Simulation summary

HSE06 run on In₄GaP₂Sb₃ [R3m, rhombohedral], (0001) plane strained biaxially by +2% finished: V/N = 30.8 A^3/atom
rVV10 run on As₂S₂Se [R-3m, rhombohedral], at the lattice parameters of Sb₂S₂Se finished: calculated energy gap = 0.31 eV; vs experiment: unstrained As2S2Se (amorphous): optical gap = 1.79 eV (298 K, photon energy where absorption coefficient is about 8 cm-1, optical transmission)
OFR2 run on GaAl₃N₄ [C2/m, monoclinic] finished: V/N = 8.6 A^3/atom
r2SCAN run on RhPt₂Zn [Cmmm, orthorhombic], (001) plane strained biaxially by -3% finished: V/N = 13.9 A^3/atom
PBEsol run on CsCl-type LiPd [Pm-3m, cubic] (remark: without LO-TO splitting) finished: top zone-centre optical mode = 394 cm^-1
r2SCAN-L run on CsGeTeS₂ [P1, triclinic] (remark: doubtful) finished: directional harmonic mean hole mass ⟨1/mh*⟩⁻¹ = 0.699 m0
vdW-DF3-opt1 run on rock-salt aluminium nitride, (001) plane strained biaxially by -0.5% finished: calculated energy gap = 4.41 eV; vs experiment: unstrained AlN (2H, P63mc): band gap = 6.2 eV (300 K)
r2SCAN run on Pt₃Au₆Zn₂Hg [Cmm2, orthorhombic] finished: formation energy from the elements = -0.13 eV atom⁻¹
r2SCAN run on In₂S (diindium sulfide) [P-3m1, trigonal] finished: minimum optical phonon frequency ω_min at the Γ point (imaginary modes negative) = 78.48 cm^-1
DD-r2SCANH+SOC run on HgSbO2F [P21/m], on the lattice of CdSbO2F finished: calculated energy gap = 2.49 eV
HSE06 run on Sc4SiSe3 [I4/mmm], +1% uniaxial strain along [100] finished: V/N = 20.4 A^3/atom
PBEsol run on SnCd₂SSe₂ [P3m1, trigonal] finished: minimum optical phonon frequency ω_min at the Γ point (imaginary modes negative) = 60.23 cm^-1
HSE06 run on Mg₂ZnTe₃ [Cc, monoclinic] finished: average of the 4 shortest interatomic distances from the Te site = 2.755 Å
LDA run on Co₂FeAl [Fm-3m, cubic], under uniaxial strain of -3.6% in the [001] direction finished: magnetic moment per atom = 1.17 Bohr magnetons per atom; vs experiment: unstrained Co2FeAl (L2_1 Heusler, partly disordered, Fm-3m): saturation moment per atom = 1.323 μB (SQUID magnetometry)
SevenNet-l3i5 (machine-learned potential) run on L12 CrNi3 [Pm-3m], -2% uniaxial strain along [001] finished: V/N = 11.0 A^3/atom
MACE-MPA-0 (machine-learned potential) run on LaIn₂O₄I [P4/mmm, tetragonal] finished: minimum optical phonon frequency ω_min at the Γ point (imaginary modes negative) = -61.89 cm^-1